Simulation summary

- HfZrTi2Nb4Ge4 [Amm2]: r²SCAN volume 17.7 Å³/atom
- CuMnNiGeO₆ [R3, rhombohedral]: GGA-PBEsol (remark: not the ground state; doubtful) volume 9.5 Å³/atom
- SrAsO₃ [C2/m, monoclinic]: r²SCAN volume 12.2 Å³/atom
- TaNb₂Mo₂Si₁₀ [Fmmm, orthorhombic]: r²SCAN volume 14.1 Å³/atom
- thallium(I) orthophosphate [P6₃, hexagonal]: r²SCAN volume 19.8 Å³/atom
- SnGePbSi5 [Cm]: r²SCAN volume 24.2 Å³/atom
- Tl₂RuCl₂Br₄ [C2/m, monoclinic]: r²SCAN volume 29.2 Å³/atom
- RhPdAu₇ [Imm2, orthorhombic]: GGA-PBEsol volume 16.3 Å³/atom
- PbRuO₃ [P2₁/m, monoclinic]: HSE06+D3 volume 13.1 Å³/atom
- Ge₃C₂ [Imm2, orthorhombic]: LDA volume 13.5 Å³/atom
- Cs₂PbCl₂IBr [Fmm2, orthorhombic]: GGA-PBEsol volume 41.3 Å³/atom
- La₃CSb [P6₃/mmc, hexagonal]: PET-MAD-S 1.6 (machine-learned potential) volume 27.7 Å³/atom
- ordered Ga₀.₇₅Al₀.₂₅P₀.₇₅Sb₀.₂₅ [R3m, rhombohedral]: HSE06 volume 22.4 Å³/atom
- Cu4As [I4/m]: N12 volume 12.4 Å³/atom
- monoclinic Pt₃Si: r²SCAN volume 14.9 Å³/atom
- dicalcium germanate [Fddd, orthorhombic]: BEEF-vdW volume 14.6 Å³/atom [expt.: Ca2GeO4 (Pnma): volume = 14.46 Å³/atom (295 K, diffraction)]
- Fe₅Co₄ [I4/mmm, tetragonal]: MACE-MPA-0 (machine-learned potential) volume 11.7 Å³/atom
- Pt₁₂Sn₃Pb [Im-3m, cubic]: r²SCAN volume 16.6 Å³/atom
- ordered Sr₀.₇₅Ca₀.₂₅Ag₂Al₂ [I4mm, tetragonal]: PET-MAD-S 1.6 (machine-learned potential) volume 21.7 Å³/atom
- CoAgCu₄ [P4mm, tetragonal]: r²SCAN volume 12.4 Å³/atom
- ordered GaSb₀.₂₅As₀.₇₅ [Amm2, orthorhombic]: GGA-PBEsol volume 25.8 Å³/atom
- Cs₂ZnSnTe₄ [I-42m, tetragonal]: GAM volume 43.3 Å³/atom
- ordered Cs₀.₅K₀.₅CaBi [P4mm, tetragonal]: HSE06 volume 43.7 Å³/atom
- Ge₂PtSe₂Te₂ [C2/m, monoclinic]: rVV10 volume 26.4 Å³/atom